## Ti3VCN (space group Imm2)
MACE-MPA-0 (machine-learned potential) results
volume: 13 Å³ per atom

## MgGeS2 (space group R-3m)
r2SCAN results
formation energy: -0.9 eV per atom

## rhombohedral ordered InP0.4As0.4Sb0.2 (space group R3m)
PET-MAD-S 1.6 (machine-learned potential) results
elastic constant C44: 22.48 GPa
Poisson's ratio (Hill average): 0.305
Vickers hardness (empirical estimate): 3.785 GPa
longitudinal speed of sound in a polycrystal: 4.109 km/s
transverse speed of sound in a polycrystal: 2.177 km/s
elastic Debye temperature: 237.2 K

## Pb4Se5S3 (space group Cm)
HSE06 results
formation energy: 0.0 eV per atom

## rhombohedral Ba2Zn3 (space group R-3m)
PBEsol results
resistivity times mean free path, ρλ (in the basal plane): 16.84 10⁻¹⁶ Ω m²
resistivity times mean free path, ρλ (along c): 31.58 10⁻¹⁶ Ω m²
Poisson's ratio (Hill average): 0.393
longitudinal speed of sound in a polycrystal: 2.561 km/s
transverse speed of sound in a polycrystal: 1.076 km/s
elastic Debye temperature: 114.7 K

## tetragonal ordered In0.5Al0.5P0.25As0.75 (space group P-4m2)
HSE06 results
lowest optical phonon at the zone centre (negative if imaginary): 60.88 cm⁻¹

## FeCo4Ge3 (space group P4/mmm)
HSE06 results
remark: without LO-TO splitting
highest zone-center phonon frequency: 291 cm⁻¹

## A15 Mo3Pt
r2SCAN results
density: 12.91 g/cm³
mean distance to the nearest neighbour: 2.569 Å
lattice constant a: 4.990 Å
mean distance from Pt to its 12 nearest neighbours: 2.790 Å
measured: a = 4.987 Å (diffraction)

## rhombohedral ordered In0.6Al0.4P0.8Sb0.2 (space group R3m), (0001) plane strained biaxially by +1.5%
r2SCAN results
remark: without LO-TO splitting
highest zone-center phonon frequency: 433 cm⁻¹

## monoclinic KNaZnO2 (space group C2/c)
vdW-DF3-opt1 results
calculated band gap: 1.9 eV

## monoclinic ordered RbHgTe0.5Se0.5 (space group C2/m)
DSH+SOC results
calculated smallest direct gap: 3.144 eV

## tetragonal Mg2YZn3 (space group P4/mmm)
LDA results
formation energy: -0.2 eV per atom